First-principles data

Q: What does PET-OMat-S (machine-learned potential) give for W$_4$SO$_7$ (R3)?
A: The elastic stiffness c44 is 106.1 GPa, the Poisson's ratio (Voigt–Reuss–Hill average) is 0.303, the polycrystalline longitudinal elastic wave velocity v$_l$ is 5.731 km s⁻¹, the shear sound speed (polycrystalline) is 3.045 km s⁻¹ and the θ$_D$ from the mean sound velocity is 440.3 K.

Q: What does r²SCAN give for W$_2$Ir$_3$Pt$_3$ (P-6m2) (on the lattice of W2Ir3Co3)?
A: The density of states N(E) averaged over approximately E$_F$ ± 0.2 eV is 0.707 states/eV per atom.

Q: What does r²SCAN give for Ag3C6K2Rb (C2/m)?
A: The V/N is 24.9 Å^3/atom.

Task: estimate the MS2 result for InGaB4 (Immm).
Answer: density of states N(E) averaged over approximately E$_F$ ± 0.2 eV 0.179 states/eV per atom

Task: estimate the r2SCAN+D3(BJ) result for NdS$_3$ (Cmcm) (at 2 GPa).
Answer: density of states N(E) averaged over approximately E$_F$ ± 0.2 eV 1.128 states/eV per atom, spin polarisation of the electronic states near the Fermi level 85.67 % and max. atomic spin moment m$_s$ 2.722 Bohr magnetons

Q: What does PET-OMat-S (machine-learned potential) give for NpSn3 (Pm-3m) (+3% biaxial strain in the (001) plane)?
A: The V/N is 25.8 Å^3/atom.
Measurements on unstrained NpSn3 (Pm-3m) find a volume of 24.77 Å³/atom (diffraction).

Q: What does r²SCAN give for FePt$_3$Ni$_2$ (Cmmm)?
A: The density of states N(E) averaged over approximately E$_F$ ± 0.2 eV is 0.625 states/eV per atom, the spin polarisation of the electronic states near the Fermi level is -51.08 %, the modulus of rigidity (Hill average) is 103.0 GPa, the modulus of elasticity (Hill average) is 269.0 GPa, the max. atomic spin moment m$_s$ is 3.469 Bohr magnetons and the Poisson's ratio (Voigt–Reuss–Hill average) is 0.306.

Task: estimate the PBEsol result for SnPtS$_4$ (P2/c).
Answer: ΔH$_f$ -0.47 eV atom⁻¹